Task: estimate the r2SCAN meta-GGA result for Ni4Nd2GeP3 (P4mm).
Answer: formation energy per atom -0.99 eV per atom

Q: What does VASP (PBEsol with hybrid band edges) give for a sample of CdTe grown at 1000 °C (anion share 0.3) with 10^19.2 As and 10^17 Cl dopant atoms per cubic centimeter?
A: The log10 of the hole concentration in cm⁻³ is 18.23, the acceptor energy level is 0.0729 eV, the solid solubility as log10(atoms/cm³) is 19.14 and the supersaturation Δμ is 0.0269 eV.

Q: What does r2SCAN meta-GGA give for 3R-RhCuO2?
A: The formation energy per atom is -0.80 eV per atom.

Task: estimate the r2SCAN meta-GGA result for Cu2CeO3 (P6_3cm).
Answer: formation energy per atom -1.96 eV per atom

Q: What does HSE06 defect energies in mass action give for aluminum-doped 4H-SiC with a doping concentration of 10^18.4 cm⁻³, annealed at 2050 °C after growth at 2050 °C, an anion share of 1 and a hydrogen pressure of 10^−1 bar (remark: hydrogen from H2 or its compound with the anion, whichever gives it the lower chemical potential)?
A: The log10 of the hole concentration in cm⁻³ is 17.34 and the supersaturation Δμ is -1.41 eV.

Task: estimate the HSE06 hybrid DFT result for elpasolite YLiCs2Cl6 (Fm-3m).
Answer: calculated E_g (direct) 6.33 eV
In experiments on it, the band gap is 7.5 eV (estimate from optical spectroscopy).

Q: What does VASP (PBEsol with hybrid band edges) give for MoS2 incorporating 10% WS2 and 10^20.6 tantalum atoms per cm³, grown at 1100 °C with anion share 0.7 under a hydrogen pressure of 10^−2 bar and subsequently heat-treated at 500 °C (remark: hydrogen from H2 or its compound with the anion, whichever gives it the lower chemical potential; in holes, at the solubility limit)?
A: The common logarithm of the doping limit per cubic centimetre is 20.59.

Task: estimate the r2SCAN meta-GGA result for Si: the Si(001) surface with 1 Br, 1 Cl, 1 Si and 1 H added, structure 6e0ccf.
Answer: energy relative to the starting structure -0.88 eV

Task: estimate the r2SCAN meta-GGA result for interstitial H (H_i) in NbTaC2 (P4/mmm).
Answer: H binding energy (one added atom) -1.78 eV, ΔV on adding one H atom 3.7 Å3 and H-induced change in net cell magnetic moment (one atom added) 0.00 Bohr magnetons

Task: estimate the GGA-PBE result for the (111) surface of AcIr2B2 (Fddd).
Answer: surface energy per unit area 1.17 J m⁻²

Task: estimate the r2SCAN meta-GGA result for a (110)-oriented InPd2Sr2 surface (C2/c).
Answer: WF 2.26 eV

Q: What does VASP (PBEsol) give for WS2:Ta ([Ta] = 10^20.5 cm⁻³, growth temperature 1100 °C, anion share 0.8)?
A: The log10 of the hole concentration in cm⁻³ is 20.50, the solid solubility as log10(atoms/cm³) is 20.97 and the supersaturation Δμ is -0.373 eV.

Task: estimate the GGA-PBEsol result for IrOs3B4 (Fmm2).
Answer: formation energy per atom -0.23 eV per atom

Q: What does r²SCAN+rVV10 give for BaGa2SiTe6 (I422)?
A: The magnetic moment is 0.00 μB/atom.

Task: estimate the r2SCAN meta-GGA result for Zr3Ni4Sn3 (P3m1).
Answer: calculated density 8.14 g/cm³, cohesive energy 5.17 eV per atom and DOS at E_F 0.332 per eV per atom

Task: estimate the HSE06 hybrid DFT result for WPrN3 (R3c) (remark: 4f levels left out).
Answer: calculated E_g (direct) 2.42 eV